Calculated properties

Crystal; Symmetry; Case; Theory; Remark; Result; experiment
scandium indium telluride (ScInTe₂); C2/m; -; WC; -; N(E) within ~0.4 eV of EF 0.352 states/eV per atom; -
K₂CdSiSe₄; I4̄2m; -; DFT-PBEsol; -; hole effective mass mh* harmonically averaged over directions 1.216 m₀; -
Zn-Nb-Pt compound ZnNbPt₂; P4/mmm; -; PET-OMAD-S (machine-learned potential); -; lowest ω_opt(Γ) (< 0 if imaginary) 85.07 cm^-1; -
InGaAl₄P₂Sb₄; Cm; -; r2SCAN+SOC; -; V/N 27.0 Å³/atom; -
NaSr₂O₆I; R3̄; -; r2SCAN+D4; -; εs 12.0; -
Au-Pd-In compound AuPd₂In; P4/mmm; -; PET-OMAD-S (machine-learned potential); -; incompressibility 155 GPa; -
Ir-Pt-Cu compound IrPt₂Cu; Pmmm; -; DFT-PBEsol; -; V/N 14.0 Å³/atom; -
MoSiGe; P3₂12; P = 9 GPa; DFT-HSE06; -; "unit cell dimension a 4.608 Å; lattice parameter c 6.581 Å; ρ_calc 8.097 g/cm³; ⟨dNN⟩ 2.560 Å; shortest bond length from Si to its first coordination sphere 2.559 Å; maximum first-shell bond length around silicon 2.673 Å"; -
calcium aluminum sulfide (Ca₂Al₂S₅); Ima2; -; DFT-HSE06; without LO-TO splitting; highest phonon wavenumber at q = 0 (without LO–TO splitting) 460 cm^-1; -
IrF3; R-3c; -; DFT-r2SCAN; -; V/N 12.2 Å³/atom; volume = 12.13 Å³/atom (diffraction)
Mn3ZnC; Pm-3m; +2.4% biaxial strain in the (110) plane, other dimensions held; MS-B86bl; -; net magnetization 1.95 μB per atom; unstrained Mn3ZnC (perovskite, Pm-3m): saturation moment per atom = 0.6 μB
Hf₂AlSiGe; Cm; -; SOGGA; -; V/N 16.8 Å³/atom; -